Simulation summary

formula & space group & case & method & result & expt. \\
\hline
InAl$_3$BP$_5$ & R3m & - & HSE12 & computed smallest valence-to-conduction band gap at the same k-point 1.306 eV & - \\
Cd$_3$SnSe$_4$ & I-42m & uniaxially strained by +1% along [100] & HSEsol & computed smallest valence-to-conduction band gap at the same k-point 2.057 eV; elastic strain energy 0.173 meV atom⁻¹; tension-positive uniaxial stress 0.187 GPa & - \\
GaAlN2 & Pmmn & -3% biaxial strain in the (100) plane & HSE06 & computed smallest valence-to-conduction band gap at the same k-point 3.735 eV & - \\
Mg3HgTe4 & P-43m & - & LMBJ & computed smallest valence-to-conduction band gap at the same k-point 1.808 eV & - \\
Ge$_2$Zn$_3$O$_5$ & Cm & - & evGW@r2SCAN & computed smallest valence-to-conduction band gap at the same k-point 4.101 eV & - \\
K$_2$MgH$_3$F & Immm & (001)-plane biaxial strain: +2% & TASK & computed smallest valence-to-conduction band gap at the same k-point 6.907 eV & - \\
RbBe$_4$As$_3$ & P4/mmm & at the lattice parameters of KBe$_4$As$_3$ & r2SCAN0 & computed smallest valence-to-conduction band gap at the same k-point 2.347 eV & - \\
γ-gallium selenide & R3m & - & LDA & computed smallest valence-to-conduction band gap at the same k-point 0.742 eV & band gap = 2.0 eV \\
BeOsGe & I4mm & at the lattice parameters of BeOsSi & mBJ & computed smallest valence-to-conduction band gap at the same k-point 1.528 eV & - \\
3R-molybdenum disulfide & R3m & - & HSE06+D3(BJ) & computed smallest valence-to-conduction band gap at the same k-point 2.171 eV & - \\
Ca$_2$CdZn$_3$Se$_6$ & P3m1 & - & HSE06 & computed smallest valence-to-conduction band gap at the same k-point 2.192 eV & - \\
BeSe (beryllium selenide) & P-3m1 & - & PBEsol+D3(BJ) & computed smallest valence-to-conduction band gap at the same k-point 4.144 eV & BeSe (zincblende, F-43m): smallest direct gap = 5.5 eV (direct gap at zone centre) \\
2H-silicon carbide & - & +1.5% biaxial strain in (11-20), no Poisson relaxation & LDA & computed smallest valence-to-conduction band gap at the same k-point 3.853 eV & unstrained SiC (cubic, F-43m): smallest direct gap = 6.0 eV (300 K) \\
SrNbNO2 & P4mm & +3% shear strain between [100] and [001] & HSEsol & computed smallest valence-to-conduction band gap at the same k-point 3.287 eV & unstrained SrNbNO2 (perovskite, I4/mcm): band gap = 1.8 eV (powder, UV-vis diffuse reflectance spectroscopy) \\
InGa2AlP4 & P-42m & +0.5% biaxial strain in the (001) plane & DD-r2SCANH & computed smallest valence-to-conduction band gap at the same k-point 2.195 eV & - \\
Rb$_3$AuBr$_2$ & Immm & at the lattice parameters of Rb$_3$AuI$_2$ & vdW-DF2 & computed smallest valence-to-conduction band gap at the same k-point 3.283 eV & - \\
ScAlO$_3$ (scandium aluminate) & R32 & - & mBJ & computed smallest valence-to-conduction band gap at the same k-point 5.829 eV & - \\
B$_3$NP$_2$ & Imm2 & uniaxially strained by +3% along [010] & M11-L & computed smallest valence-to-conduction band gap at the same k-point 1.417 eV & - \\
AlSiTe$_3$ & C2/m & - & r2SCAN+SOC & computed smallest valence-to-conduction band gap at the same k-point 1.473 eV & - \\
BaSr$_2$Tl$_3$Sn$_3$H$_3$ & R3 & - & PBEsol+D3(BJ) & computed smallest valence-to-conduction band gap at the same k-point 0.194 eV & - \\
α-lithium oxide & - & (110)-plane biaxial strain: +0.8% & r2SCANh & computed smallest valence-to-conduction band gap at the same k-point 6.929 eV & - \\
YLuNbAsO$_8$ & I-4m2 & - & TASK & computed smallest valence-to-conduction band gap at the same k-point 5.540 eV & - \\
orthorhombic tridymite (silica) & C222$_1$ & uniaxially strained by -3% along [001] & HSE06 & computed smallest valence-to-conduction band gap at the same k-point 7.479 eV & unstrained SiO2 (P42/mnm): optical gap = 8.75 eV (single crystal, 290 K, optical absorption threshold) \\
Mg$_3$ZnO$_4$ & P3m1 & - & HSEsol & computed smallest valence-to-conduction band gap at the same k-point 3.743 eV & - \\